{"compound": "orthorhombic Ge1 Sc2 Se2 Te2(100)", "space_group": "No. 44", "system": "8.6 Å thick", "method": "rVV10", "electron affinity [eV]": 4.20}
{"compound": "zincblende SiC(110)", "system": "film thickness: 6.2 Å, termination: H", "method": "DFT (LDA)", "electron affinity [eV]": 2.94}
{"compound": "tetragonal F1 H1 Na2(110)", "space_group": "No. 123", "system": "7.0 Å thick", "method": "PBEsol+D3(BJ)", "electron affinity [eV]": 0.70}
{"compound": "orthorhombic Al2 Ga1 P3(010)", "space_group": "No. 44", "system": "11.6 Å thick", "method": "DFT-PBE", "electron affinity [eV]": 4.22}
{"compound": "rhombohedral Hg1 K4 P2(11-20)", "space_group": "No. 166", "system": "11.2 Å thick", "method": "HSE06@PBE", "electron affinity [eV]": 1.84}
{"compound": "Cl1 Hf2 P1 S1 Se1", "system": "free-standing 2D crystal", "method": "r²SCAN+rVV10", "remark": "doubtful", "electron affinity [eV]": 5.08}
{"compound": "orthorhombic N5 Nb3(001)", "space_group": "No. 63", "system": "5.2 Å thick", "method": "DFT (LDA)", "electron affinity [eV]": 5.16}
{"compound": "Al1 Ga2 In3 Se6", "system": "free-standing 2D crystal", "method": "HSE06@PBE", "remark": "doubtful", "electron affinity [eV]": 3.77}
{"compound": "trigonal Hg1 S2 Zn1(11-20)", "space_group": "No. 156", "system": "5.9 Å thick", "method": "HSE06@PBE", "electron affinity [eV]": 3.85}
{"compound": "zincblende GaP(110)", "system": "7.7 Å thick", "method": "DFT-PBE", "electron affinity [eV]": 4.15, "experiment": "electron affinity = 3.74 eV ((110) face, photoemission ionisation energy less the band gap)"}
{"compound": "B4N3P", "space_group": "R-3m", "system": "sheet, 1 layer", "method": "r²SCAN+D3(BJ)", "remark": "doubtful", "electron affinity [eV]": 2.37}
{"compound": "GaSb", "system": "(11-20) film, about 8 Å thick, with As for the outermost Sb", "method": "hybrid DFT (HSE06)", "electron affinity [eV]": 3.63}
{"compound": "CsCl-type CsBr(110)", "system": "6.0 Å thick", "method": "PBE+D3(BJ)", "electron affinity [eV]": 1.20}
{"compound": "CuInTe2", "space_group": "P3m1", "system": "(11-20) surface, 8.8 Å film", "method": "DFT-PBE", "electron affinity [eV]": 4.27}
{"compound": "rhombohedral In1 O4 Sc1 Zn1(11-20)", "space_group": "No. 160", "system": "8.5 Å thick", "method": "DFT-PBEsol", "electron affinity [eV]": 3.48}
{"compound": "scheelite HfGeO4(001)", "system": "10.4 Å thick", "method": "HSE06@PBE", "electron affinity [eV]": 3.23}